{"compound": "ruthenium monoboride", "space_group": "Immm, orthorhombic", "method": "vdW-DF3-opt2", "remark": "doubtful: it includes the strain energy of another functional's geometry", "E_f [eV per atom]": -0.3}
{"compound": "Y5Sb3", "space_group": "P63/mcm, hexagonal", "method": "r2SCAN", "a-axis lattice constant [Å]": 8.979, "unit-cell edge length c [Å]": 6.337, "experiment": "a = 8.889, c = 6.326 Å (powder X-ray diffraction)"}
{"compound": "TlPtAsO6", "space_group": "P312, trigonal", "system": "(11-20)-oriented surface, film thickness 10.2 Å", "method": "HSE12s", "VBM depth below vacuum [eV]": 8.3}
{"compound": "ordered NbMoS1.5Se2.5", "space_group": "Cm, monoclinic", "method": "TM", "average DOS within approximately ±0.4 eV of the Fermi level [states/eV per atom]": 0.360}
{"compound": "ScRh3Si7", "space_group": "R-3c", "system": "In substituting for Si (9-fold site), 1 in 28", "method": "rev-vdW-DF2", "average DOS within approximately ±0.4 eV of the Fermi level [states/eV per atom]": 0.128}
{"compound": "GdCu4In", "space_group": "F-43m, cubic", "method": "r2SCAN", "theoretical electronic gap between occupied and empty levels [eV]": 0.000}
{"compound": "Sr2Ni4GeSi", "space_group": "P-3m1", "method": "r2SCAN", "average DOS within approximately ±0.2 eV of the Fermi level [states/eV per atom]": 0.576}
{"compound": "NpAsSe", "space_group": "P4/nmm", "system": "neutral Se vacancy, 24-atom cell, from the pure elements", "method": "r2SCAN", "remark": "doubtful: it includes the strain energy of another functional's geometry", "defect formation energy [eV]": 3.6}
{"compound": "Zr10Ga6C", "space_group": "P-31m, trigonal", "system": "neutral Zr vacancy defect (site 1 of 3), 34-atom host supercell, chemical potentials taken from the elemental phases", "method": "PBEsol", "defect formation energy [eV]": 2.9}
{"compound": "FePd2Au", "space_group": "P4/mmm", "system": "(110) surface, 7.8 Å film", "method": "rMS-RPBEl", "average DOS within approximately ±0.2 eV of the Fermi level [states/eV per atom]": 0.642, "spin polarisation near the Fermi level [%]": -53.71, "maximum spin magnetic moment on a single atom [Bohr magnetons]": 3.312}
{"compound": "Ti5CuSb3", "space_group": "P63/mcm, hexagonal", "system": "Ti-site Nb (8-fold site), 1 of 20 replaced", "method": "HSE06", "average DOS within approximately ±0.4 eV of the Fermi level [states/eV per atom]": 0.453}
{"compound": "Ti3NbC2N2", "space_group": "R3m, rhombohedral", "system": "C-site S (next to 6 Ti), 1 of 8 replaced", "method": "PBEsol", "substitutional energy [eV]": -0.1}